DFT results

We ran r2SCAN+SOC on Sc₃Ru₂Ir(101̄0) surface in P3̄m1 (3.9 Å slab) and found that its density of states within about 0.2 eV of the Fermi level is 0.696 states/eV per atom.
We ran r2SCAN+SOC on Au₃CuIn(001) surface in Pmmn (15.6 Å slab) and found that its density of states within about 0.2 eV of the Fermi level is 0.418 states/eV per atom.
We ran PBEsol on Y₂AgNi₃Ge₄ in C222 and found that its density of states within about 0.4 eV of the Fermi level is 0.478 states/eV per atom.
We ran DD-PBE0 on Li incorporated on the Al sublattice (LiAl) (site 2 of 2) in rhombohedral aluminum carbide (sublattice concentration 1/16) (remark: doubtful: the moment doesn't fit the electron count, so bands are partly filled on this k-mesh) and found that its calculated widest gap near the Fermi level is 2.097 eV, its calculated gap between filled and empty levels is 0.000 eV, its net spin moment of the cell is 0.750 μB and its largest spin moment on one atom is 0.188 μB. In the lab, undoped Al4C3 (R-3m) shows a band gap of 2.3 eV (single crystal, optical absorption).
When CrBO₄ in I4̄ is calculated with HSE06, the calculated band gap is 2.44 eV.
When ScHf₂Si₂(100) surface in P4/mbm (7.0 Å slab) is calculated with TM, the density of states within about 0.2 eV of the Fermi level is 1.079 states/eV per atom.
When ordered Sn₀.₅Ge₀.₁₈₇₅Si₀.₃₁₂₅ in Pm is calculated with r2SCAN+SOC, the density of states within about 0.4 eV of the Fermi level is 0.092 states/eV per atom.
When Ca₆Zn₅Ga(010) surface in Cmmm (15.3 Å slab) is calculated with PET-OMat-S (machine-learned potential), the surface energy is 0.55 J/m2.
When Al incorporated on the Ni sublattice (AlNi) (next to 1 Mn and 7 Zn) in MnNi₃Zn₂ in P3̄m1 (sublattice concentration 1/18) is calculated with PBEsol, the lattice constant a is 4.033 Å, the lattice constant c is 9.907 Å, the mean distance from the doped site to its 8 nearest neighbours is 2.583 Å and the change in volume per atom is 1.179 %.
When cesium ozonide(010) surface in P2₁/c (9.0 Å slab) is calculated with LDA (remark: doubtful: it includes the strain energy of another functional's geometry), the surface energy is 0.20 J/m2.
When neutral F at an interstitial site (Fᵢ) in ordered In₀.₃₇₅Ga₀.₃₇₅Al₀.₂₅Sb in Cm (48 atoms per supercell, pure elements as reference) is calculated with rMS-RPBEl (remark: doubtful: it includes the strain energy of another functional's geometry), the defect formation energy is -1.93 eV.
When neutral antisite Hf on the Te sublattice (HfTe) (site 3 of 3) in HfSeTe in Cm (27 atoms per supercell, pure elements as reference) is calculated with r2SCAN+D3(BJ), the defect formation energy is 3.53 eV.
We ran PBEsol on V₃Rh₂Pt in P4/mmm and found that its volume is 13.4 Å³/atom.
We ran r2SCAN on C substituting for O (site 1 of 2) in Rh2O3(II)-type Fe2O3 in Pbcn (1 in 24) (remark: doubtful: the run may have ended in a false, metastable or unconverged electronic or spin state) and found that its net spin moment of the cell is 50 μB.
When Ca₂Ni₃As₄ in P4mm is calculated with PBEsol, the density of states within about 0.4 eV of the Fermi level is 0.551 states/eV per atom.
When PtAg₃(112̄0) surface in R3̄m (8.4 Å slab) is calculated with PBEsol (remark: doubtful), the density of states within about 0.2 eV of the Fermi level is 0.410 states/eV per atom.
When HfPd₂In(110) surface in P4/mmm (7.1 Å slab) is calculated with PET-MAD-S 1.6 (machine-learned potential), the surface energy is 1.26 J/m2.
We ran HSE06 on Ni₂InSn₂ in Pmmn and found that its calculated band gap is 0.00 eV.
When Ta₂NbB₄ in P1 is calculated with HSE06, the energy of formation is -0.90 eV/atom.
When TaAl in I4₁/amd is calculated with HSE03, the density of states within about 0.2 eV of the Fermi level is 0.469 states/eV per atom and the mean Fermi velocity is 5.870 10⁵ m/s.
We ran HSE06+D3(BJ) on TaPtSSe₃ in P3m1 and found that its density of states within about 0.4 eV of the Fermi level is 0.252 states/eV per atom.
We ran r2SCAN+rVV10 on Sn incorporated on the W sublattice (SnW) in D019 WIr₃ in P6₃/mmc (sublattice concentration 1/6) and found that its density of states within about 0.4 eV of the Fermi level is 0.457 states/eV per atom.
We ran r2SCAN on the (110) surface of BeHgS2 in I-42d (7.7 Å film) and found that its ionization energy is 6.38 eV.
We ran HSE06 on Pt₃Cu₄(101) surface in I4/mmm (8.2 Å slab) and found that its work function is 4.87 eV.